1. CMo2N3Ti2 (P3m1), -1.5% strain applied along the [0001] axis: PBE a 2.900 Å, unit-cell parameter c 11.00 Å, mass density 7.079 g cm⁻³, mean distance to the closest neighbouring atom 2.153 Å, shortest N nearest-neighbour distance 2.136 Å, maximum first-shell bond length around nitrogen 2.203 Å
2. AgTa4 (I4/mmm), cell parameters taken from W4Ag: PBEsol mean distance to the closest neighbouring atom 2.749 Å, mean distance between the tantalum site and the 14 closest atoms 2.932 Å
3. CSi3 (P-4m2): GFN1-xTB (tight binding) atomic volume 16.0 Å3/atom
4. ordered TaW0.5Mo0.5S4 (Cm), strained +1.5% in shear between [010] and [100]: PBE+D3(BJ) mean distance to the closest neighbouring atom 2.420 Å, shortest W nearest-neighbour distance 2.416 Å, maximum first-shell bond length around tungsten 2.423 Å
5. AgCo3 (I4/mmm), ferromagnetic order: PBEsol calculated bandgap energy 0.00 eV
6. ZnCo2Ge (Fm-3m), on the lattice of MnCo2Ge: PBE net magnetic moment μ 0.07 μB/atom
7. Cd2ZnSTe2 (Imm2), +1% biaxial strain in the (001) plane: LDA atomic volume 27.5 Å3/atom
8. ordered Si0.5Ge0.5C7 (Imm2), +3% equibiaxial strain in (001), other strain components zero: PBE mean distance to the closest neighbouring atom 1.623 Å, shortest C nearest-neighbour distance 1.548 Å, maximum first-shell bond length around carbon 1.833 Å
9. In2S3 (Imm2): LDA calculated bandgap energy 0.64 eV [measured: In2S3 (beta, tetragonal, I41/amd): band gap 2.0 eV (single crystal, optical absorption)]
10. ordered PbHf0.5Ti0.5O3 (Pmm2), ε_biax = +1.2% in the (100) plane: PBE (remark: doubtful) conduction-band effective mass 1.27 m₀
11. Ge3N2P2 (Pm): PBE a 7.888 Å, lattice constant b 3.273 Å, unit-cell parameter c 9.239 Å, mass density 4.437 g cm⁻³, mean distance to the closest neighbouring atom 2.032 Å, interaxial angle β in the conventional cell 105.0 °
12. PdF2-type magnesium difluoride, at a pressure of 20 GPa: HSE06 calculated bandgap energy 10.49 eV [measured: MgF2 (P42/mnm) at ambient pressure: band gap 12.0 eV]